First-principles data

At the GGA-PBEsol level, a (11-20) slab of CdHgSTe in R3m, no. 160 (8.7-Å-thick slab) shows an EA of 4.5 eV.
Measurements on MoO2 (P21/c) find a work function of 5.9 eV (photoemission spectroscopy). According to r²SCAN, a (001) slab of rutile molybdenum dioxide in P4_2/mnm, no. 136 (5.4-Å-thick slab) has an E_vac − E_F of 4.4 eV.
At the GGA-PBE level, α-zirconium in P6_3/mmc, no. 194 shows a mean density of states in a window of roughly ±0.4 eV centred on E_F of 1.123 states/eV per atom.
At the GGA-PBEsol level, a (111) slab of L12 Pd3Fe (6.6-Å-thick slab) shows a total magnetic moment per atom of 1.0 μB per atom.
According to MACE-MPA-0 (machine-learned potential), a neutral Ni vacancy (site 2 of 2) in CoNi3 in I4/mmm (32-atom cell, Ni-rich) has a defect formation enthalpy ΔH_f of 1.7 eV.
Experiment gives RuP2 (Pnnm) a volume of 14.42 Å³/atom (diffraction). According to PET-OMat-S (machine-learned potential), marcasite ruthenium diphosphide has an atomic volume of 15 Å^3/atom.
According to HSEsol, a (11-20)-oriented film of thallium bismuth telluride (TlBiTe2) (ca. 11 Å thick, outermost bismuth exchanged for lutetium) has a calculated E_g (direct) of 1.120 eV.
As measured, Al2O3 (phase not stated) has a mean surface energy of 0.905 J/m² (polycrystal). According to PBE+D3(BJ), a (110) slab of theta-aluminum oxide in C2/m, no. 12 (11.4-Å-thick slab) (remark: doubtful: it includes the strain energy of another functional's geometry) has a surface energy of 2.4 J/m2.
According to r2SCAN+D3(BJ), a 2D sheet of In2SeS in P6_3mc, no. 186 (1 monolayer) has a calculated E_g (direct) of 2.211 eV.
At the GGA-PBE level, a (100) slab of FeB-type hafnium monosilicide (17.2-Å-thick slab) shows a mean density of states in a window of roughly ±0.2 eV centred on E_F of 0.464 states/eV per atom.
When bulk H2NiO2 (P-3m1) is measured, the band gap is 3.5 eV (powder, UV-Vis diffuse reflectance edge). At the rev-vdW-DF2 level, a sheet of H2NiO2 in P-3m1 (2 layers) shows a calculated bandgap of 0.8 eV.
According to LDA, intermetallic WMoAl10 in P312, no. 149 has a mean density of states in a window of roughly ±0.4 eV centred on E_F of 0.196 states/eV per atom.
At the LDA level, a V_Se^× center (site 1 of 3) in Bi4Se3Te3 in Cm, no. 8 (vs. pure elements, 30 atoms/cell) (remark: doubtful: it includes the strain energy of another functional's geometry) shows a defect formation enthalpy ΔH_f of 2.2 eV.
According to GGA-PBEsol, the (010) surface of SnSi2Ge3 in Cm (6.1 Å film, hydrogen-capped) has a slab thickness between the outermost non-H nuclei of 4.145 angstrom and a minimum pair distance r_min (H atoms omitted) of 2.343 angstrom.
According to GGA-PBEsol, intermetallic Fe2CoNi2 in I4/mmm, no. 139 has a mean density of states in a window of roughly ±0.2 eV centred on E_F of 1.112 states/eV per atom, a spin polarization ratio near the Fermi energy of -34.85 % and a maximum local spin moment of 2.425 μB.
According to PET-OMat-S (machine-learned potential), the (100) surface of β-tin-type InSb in I-4m2 (14.9 Å film) has a surface energy of 0.3 J/m2.